| Crystal | Space group | experimental value | Theory | Remark | Result |
|---|---|---|---|---|---|
| TaNbO₅ | Cm | - | r2SCAN+D4 | without LO-TO splitting | maximum zone-center phonon frequency (no LO-TO splitting) 847 cm⁻¹ |
| MgPd₂Tl | Fm-3m | - | r²SCAN | - | volume per atom 17.2 Å³ per atom |
| NaCdAs | Pnma | - | r2SCAN+rVV10 | - | formation enthalpy -0.49 eV per atom |
| KMo₃S₃ | P6₃/m | - | r2SCAN+rVV10 | - | net spin moment 0.00 μ_B/atom |
| KTlWO4 | P-1 | - | r²SCAN | - | dn_avg/dP 32.78 10⁻³ per GPa; maximum stress-optic coefficient 43.06 per TPa; largest longitudinal-mode acousto-optic figure of merit 84.28 10⁻¹⁵ s³/kg; highest value of the Brillouin figure n⁷p²/(ρv) 437.5 10⁻⁹ m² s/kg |
| beryllium monosulfide | P4₂/mnm | - | a calculation of effective masses (r2SCAN on HSE06's structure, without spin-orbit coupling) | - | average hole effective mass 0.74 m₀; electron DOS mass 0.74 m₀; electron effective mass in the lightest direction 0.44 m₀; m*e along the heaviest axis 0.53 m₀; CB to CB+1 separation ΔE at the CBM k-point 3.14 eV; hole DOS mass 1.89 m₀ |
| SrAg | Cmcm | SrAg (orthorhombic, Pnma): density = 5.13 g/cm³ (X-ray diffraction) | r²SCAN | - | D_calc 5.13 g/cc; decomposition energy ΔEd (compound minus competing phases) -34 meV atom⁻¹; E_coh per atom 2.62 eV per atom; N(EF) 0.61 per eV per atom |
| Rb3Cd2Cl7 | I4/mmm | - | r2SCAN+rVV10 | - | volume per atom 29.3 Å³ per atom |
| CsMoN₂ | Fd-3m | - | r²SCAN | - | volume per atom 20.5 Å³ per atom |
| SrPbBr₂F₂ | P4mm | - | HSE | - | calculated bandgap energy 4.32 eV |
| K3LuV2O8 | P-3m1 | volume = 16.07 Å³/atom (293 K, diffraction) | r²SCAN | - | volume per atom 15.9 Å³ per atom |
| bismuth orthoarsenate | I4₁/amd | BiAsO4 (phase not stated): density = 7.14 g/cm³ | vdW-DF-cx | - | D_calc 6.74 g/cc; decomposition energy ΔEd (compound minus competing phases) 31 meV atom⁻¹ |